Cu [Im-3m, no. 229] by PET-MAD-S 1.6 (machine-learned potential) → energy relative to the face-centred cubic (fcc) structure 34.97 meV/atom
Ga5P2As2Sb [Cm], +2% biaxial strain in the (001) plane, other dimensions held by PET-OMAD-S+D3(BJ) (machine-learned potential) → strain energy 8.689 meV/atom, average in-plane normal stress (+ tensile, − compressive) 3.042 GPa
B2 AuZn [Pm-3m] by LDA → electronic density of states near the Fermi level (within about 0.2 eV) 0.238 states/eV per atom, Fermi velocity averaged over the Fermi surface 14.56 10⁵ m/s, free-carrier plasma energy averaged over all directions 9.778 eV, ⟨ρλ⟩ (orientational average) 8.014 10⁻¹⁶ Ω m²
Cu2O [Pn-3m, no. 224], +2.4% biaxial (111) strain at constant perpendicular cell length by revPBE+D3 (remark: without LO-TO splitting) → highest Γ-point phonon frequency 572 cm⁻¹ [experiment: unstrained Cu2O (cuprite, Pn-3m): highest zone-centre phonon = 605 cm⁻¹ (single crystal, infrared reflectance with Kramers-Kronig transformation)]
Ta2WMo2C5 [P3m1, no. 156], (0001) plane strained biaxially by +3% by PBEsol → a 3.030 Å, cell length c 14.03 Å, mass density 11.88 g/cm3, avg. NN distance r_NN 2.223 Å, shortest C–X distance (X in the first shell) 2.196 Å, distance from carbon to the furthest atom in its first coordination sphere 2.302 Å
RbBe2BO3F2 [R32] by GW (G0W0@PBE) → calculated VBM–CBM gap 8.83 eV [experiment: optical gap = 7.75 eV (UV absorption edge)]
Ba2TiRuO6 [P4/mmm, no. 123] by SevenNet-l3i5 (machine-learned potential) → Voigt–Reuss–Hill shear modulus 82.24 GPa, Young's modulus E in the Hill approximation 209.9 GPa, E − E(Fm-3m) 19.71 meV/atom, Poisson's ratio (Hill) 0.276, longitudinal sound speed in the polycrystalline material 6.388 km/s, isotropic aggregate V_S 3.553 km/s
WSiC2 [P63mc, no. 186], -3% biaxial (0001) strain at constant perpendicular cell length by MACE-MPA-0 (machine-learned potential) → lowest optical-branch frequency at the BZ center (negative for an imaginary mode) 64.57 cm⁻¹
Y3GaN4 [P3m1], at 4 GPa by LDA (remark: doubtful: it relaxed to a cell whose proportions differ from the given one's by over 8%) → calculated VBM–CBM gap 0.84 eV
Ru5Pt3Ag2 [Cmmm, no. 65] by r²SCAN (remark: doubtful: it includes the strain energy of another functional's geometry) → heat of formation 0.36 eV per atom
hcp Ir [P63/mmc], -2% biaxial strain in the (0001) plane by MEAM (force field) (remark: without LO-TO splitting) → highest Γ-point phonon frequency 277 cm⁻¹
Mo2Se3Te [P3m1], P3m1 order with 15% unlike pairs by PBE+D3(BJ) → mass density 7.417 g/cm3, avg. NN distance r_NN 2.562 Å, a 3.331 Å, cell length c 25.92 Å
ZrSiC2 [P63mc], -2.4% biaxial strain in the (0001) plane by PET-OMAD-S+D3(BJ) (machine-learned potential) → strain energy 13.55 meV/atom, average in-plane normal stress (+ tensile, − compressive) -7.497 GPa
ordered In0.5Ga0.5Sb [P3m1, no. 156], (0001) plane strained biaxially by +2% by PBEsol (remark: without LO-TO splitting) → highest Γ-point phonon frequency 198 cm⁻¹
Ru2Pd5Ge2Si2 [P3m1, no. 156], fixed Ru2Ni5Ge2Si2 cell by PBEsol → avg. NN distance r_NN 2.368 Å, first-shell ⟨d⟩ at the Pd site 2.585 Å
Ba2BiTaO6 [Pmm2, no. 25], (100) plane strained biaxially by +4.5% by PBE → strain energy 20.32 meV/atom, average in-plane normal stress (+ tensile, − compressive) 3.729 GPa
CaPb3 [Pm-3m, no. 221], fixed LaPb3 cell by LDA → Voigt–Reuss–Hill shear modulus 18.36 GPa, Young's modulus E in the Hill approximation 48.01 GPa, stiffness matrix element C11 59.81 GPa, stiffness matrix element C12 32.44 GPa, stiffness matrix element C44 22.35 GPa, Poisson's ratio (Hill) 0.307
B2NP [P-6m2, no. 187] by PBE+D3 → harmonic average of the effective mass of holes over crystal directions 0.099 m_e
Ti3NbCo8 [R3m, no. 160] by PBE (remark: doubtful: it includes the strain energy of another functional's geometry) → heat of formation -0.25 eV per atom
In4TeSeS2, 2D form, uniaxial strain ε_yy = -2%, y in-plane and ⊥ shortest lattice vector by HSE06@PBE (remark: doubtful) → VBM depth below vacuum 6.36 eV
NaLiTe2 [P63/mmc], at 1.5 GPa by rSCAN → volume per atom 27.7 Å³ per atom
wurtzite BN, (10-10) plane strained biaxially by -2% by HSE06@PBE → calculated E_g^dir 9.741 eV [experiment: BN (hexagonal (h-BN), P63/mmc): smallest direct gap = 6.45 eV (film, doped, 300 K, photocurrent excitation spectroscopy)]
NaLi2Bi3S6 [C2/m, no. 12], (010) plane strained biaxially by +3% by MACE-MPA-0 (machine-learned potential) → strain energy 9.571 meV/atom, average in-plane normal stress (+ tensile, − compressive) 2.136 GPa
Cd2InPO2 [I4/mmm] by PBE → electronic density of states near the Fermi level (within about 0.2 eV) 0.108 states/eV per atom